At the rev-vdW-DF2 level, LiAg2Si (Fm-3m) shows a volume of 15.4 Å³/atom.
At the v2-sregTM level, TiIrCu (Cmcm) shows a density of states within about 0.2 eV of the Fermi level of 0.360 states/eV per atom.
At the r²SCAN level, In6WO12 (R-3) ((0001)-plane biaxial strain: +3%) shows a lattice constant a of 9.803 Å, a lattice constant c of 8.733 Å, a density of 7.298 g/cm³, a mean distance to the nearest neighbour of 2.051 Å, a shortest distance from W to its first shell of neighbours of 1.933 Å and a longest distance from W to its first shell of neighbours of 1.933 Å. When unstrained In6WO12 (R-3) is measured, a = 9.472, c = 8.939 Å (diffraction).
At the HSE level, L12 PtCu3 (uniaxially strained by +2% along [110]) shows a density of states within about 0.2 eV of the Fermi level of 0.283 states/eV per atom, a mean Fermi velocity of 8.414 10⁵ m/s, an energy relative to the unstrained cell of 2.164 meV/atom and a uniaxial stress, positive in tension of 2.467 GPa.
At the GGA-PBEsol level, TaPt6Al (P4/mmm) (remark: doubtful) shows a phonon-limited resistivity at 300 K of 33.6 μΩ cm.
At the HSE level, Nb3Cu (Cmmm) shows a density of states within about 0.2 eV of the Fermi level of 0.630 states/eV per atom and a mean Fermi velocity of 4.988 10⁵ m/s.
At the r2SCAN+D3(BJ) level, β-yttrium pyrosilicate (C2/m) ((100)-plane biaxial strain: +1.5%) shows a static permittivity of 8.7.
According to LDA, HfTi2Zn3 (P-3m1) has a calculated band gap of 0.00 eV.